{"formula": "DyRh3Si2", "sg": "P6/mmm", "xc": "r2SCAN", "reflectance at 450 nm [%]": 42, "reflectance at 550 nm [%]": 66, "reflectance at 633 nm [%]": 62, "reflectance at 650 nm [%]": 62}
{"formula": "NiCl2·6H2O", "sg": "C2/m", "xc": "r2SCAN+U+rVV10", "average volume per atom [Å³/atom]": 9.1, "experiment": "volume 9.55 Å³/atom (diffraction)"}
{"formula": "Ta2V3Rh", "sg": "P63/mmc", "xc": "r2SCAN", "σ_abs/V for a small spherical nanoparticle in water at λ = 400–700 nm [μm²/μm³]": 11, "σ_abs/V for a small spherical nanoparticle in water at λ = 700–1350 nm [μm²/μm³]": 3.6}
{"formula": "Ta8VGa2", "sg": "C2/m", "xc": "r2SCAN", "calculated bandgap energy [eV]": 0.00}
{"formula": "Ti3TaMn4", "sg": "Pmmm", "xc": "r2SCAN", "calculated bandgap energy [eV]": 0.00}
{"formula": "YAg5S4", "sg": "Immm", "xc": "HSE06", "calculated smallest direct band-gap energy E_g,dir [eV]": 1.21, "bandgap calculated with spin–orbit coupling (SOC) [eV]": 1.09}
{"formula": "SrPtN", "sg": "P4/mmm", "xc": "r2SCAN", "modulus of rigidity (G) [GPa]": 50.2, "elastic modulus (E) [GPa]": 129, "Poisson ratio": 0.29, "mass density [g/cc]": 8.64, "hydrostatic bulk modulus [GPa]": 83.0, "elastic anisotropy index Aᵁ": 4.2}
{"formula": "Ni3CuGe2", "sg": "Imma", "xc": "r2SCAN", "Bader volume averaged over Ni sites [Å3]": 11.2, "Bader volume averaged over Cu sites [Å3]": 11.6, "Bader volume averaged over Ge sites [Å3]": 12.9}
{"formula": "Li2InBr3", "sg": "P-4m2", "xc": "r2SCAN+rVV10", "unsigned quadrupole coupling constant (QCC) of In [MHz]": 2.53, "highest nuclear quadrupole resonance frequency of indium [MHz]": 0.422}
{"formula": "Ag7Zn2Ga3", "sg": "P2/m", "xc": "r2SCAN", "silver 4d occupation number per atom": 9.8, "occupied Ag 4d band centre relative to E_F [eV]": -5.19, "zinc 3d occupation number per atom": 10, "occupied Zn 3d band centre relative to E_F [eV]": -7.76, "gallium 4s occupation number per atom": 1.4, "occupied Ga 4s band centre relative to E_F [eV]": -6.33}
{"formula": "Ti4ZnGeC2", "sg": "P-6m2", "xc": "r2SCAN", "Bader partial charge averaged over Ti sites [e]": 1.51, "Bader partial charge averaged over Zn sites [e]": -0.90, "Bader partial charge averaged over Ge sites [e]": -1.02, "Bader partial charge averaged over C sites [e]": -2.06}
{"formula": "Ti2Fe3Si", "sg": "P63/mmc", "xc": "r2SCAN", "real part of the relative permittivity at 633 nm": 1.6, "imaginary permittivity ε″ at 633 nm": 28}